Calculated properties

Calculations on NaLi3ZrSe2S2 [Cmm2] with vdW-DF-cx yield a volume of 27 Å³ per atom.

Calculations on Na2Al2As3 [P21/c] (+1.2% equibiaxial strain in (010)) with PET-MAD-S 1.6 (machine-learned potential) yield a volume of 23 Å³ per atom. Experiment gives unstrained Na2Al2As3 (P21/c) a volume of 22.70 Å³/atom (diffraction).

With PET-OMAD-S+D3(BJ) (machine-learned potential), we obtain for Na2PtS2 [Immm] (+1.6% uniaxial strain along [010]) a volume of 19 Å³ per atom.

Calculations on LuZnF5 [C2/c] with PBEsol yield a volume of 14 Å³ per atom.

Calculations on wurtzite CdS with SevenNet-0 (machine-learned potential) yield a volume of 26 Å³ per atom. As measured, it has a volume of 25.12 Å³/atom (diffraction).

With GFN1-xTB (tight binding), we obtain for theta-Ni2Si [P63/mmc] a volume of 13 Å³ per atom. In experiments on it, the volume is 10.51 Å³/atom (diffraction).

Calculations on IrGa2Al6 [P-62m] with HSE03+SOC yield a volume of 17 Å³ per atom.

With PET-OMat-S (machine-learned potential), we obtain for MoMg6 [Fm-3m] a volume of 22 Å³ per atom.

Calculations on AgYPo2 [Imma] with PBEsol yield a volume of 30 Å³ per atom.

Calculations on Ge3S2Te4 [P3m1] with r²SCAN+rVV10 yield a volume of 25 Å³ per atom.

With SevenNet-l3i5+D3(BJ) (machine-learned potential), we obtain for CS2 [Pbcn] a volume of 27 Å³ per atom.

Calculations on Nb2WMo4 [Fmm2] (under an applied pressure of 6 GPa) with PBEsol yield a volume of 16 Å³ per atom.

With PET-OMat-S (machine-learned potential), we obtain for RuInO4 [P21/c] (+3% equibiaxial strain in (001)) a volume of 12 Å³ per atom.

Calculations on ZrPdAuIn [F-43m] (-2% equibiaxial strain in (111)) with r²SCAN-L yield a volume of 18 Å³ per atom.

With rev-vdW-DF2, we obtain for CdBi2S4 [R-3m] (-0.75% [1-100] uniaxial strain) a volume of 24 Å³ per atom.

Calculations on ZnIn2GeO6 [R3] (-1.6% uniaxial strain along [0001]) with MACE-MPA-0+D3(BJ) (machine-learned potential) yield a volume of 11 Å³ per atom.

Calculations on Ba2CoOsO6 [Fm-3m] with PBEsol yield a volume of 13 Å³ per atom.

With r2SCAN, we obtain for CdAlPS [R3m] a volume of 22 Å³ per atom.

Calculations on CuPbMg2O4 [Pmm2] with r²SCAN+rVV10 yield a volume of 15 Å³ per atom.

With PET-OMat-S (machine-learned potential), we obtain for FeIr4Ni4 [I4/mmm] a volume of 13 Å³ per atom.

Calculations on Ba2ZnTeO6 [R-3m] with PBEsol yield a volume of 14 Å³ per atom.

With PET-MAD-S 1.6 (machine-learned potential), we obtain for CaIn2Bi [P4/mmm] a volume of 28 Å³ per atom.

Calculations on ZnHg6Te7 [R3m] with PBEsol yield a volume of 34 Å³ per atom.

With HSE06+D3, we obtain for C6H6INO [P21] a volume of 12 Å³ per atom.

Calculations on CuAgGa4As2Te4 [C222] (under an applied pressure of 4 GPa) with r2SCAN yield a volume of 25 Å³ per atom.

With rVV10, we obtain for C12H6N2O2S [P21/c] (under an applied pressure of 6 GPa) (remark: doubtful: the cell isn't fully relaxed) a volume of 9 Å³ per atom. In the lab, C12H6N2O2S (P21/c) at ambient pressure shows a volume of 10.99 Å³/atom (120 K, diffraction).

With PBEsol, we obtain for Cu [Im-3m] (at 2 GPa) a volume of 11 Å³ per atom. Experiment gives Cu (Fm-3m) at ambient pressure a volume of 11.81 Å³/atom (diffraction).

With r2SCAN, we obtain for AlBiS [Cmc21] a volume of 28 Å³ per atom.

With r²SCAN+D3(BJ), we obtain for BiTe [Fm-3m] (-1.5% biaxial strain in the (001) plane) a volume of 32 Å³ per atom. When unstrained BiTe (Fm-3m) is measured, the volume is 33.85 Å³/atom (diffraction).

Calculations on Co3N [P6322] with PBEsol yield a volume of 9 Å³ per atom.

With r2SCAN, we obtain for La6ZnCuAl6Si4 [P-62m] a volume of 22 Å³ per atom.

With PBEsol, we obtain for Ag2CaGe [Fm-3m] a volume of 19 Å³ per atom.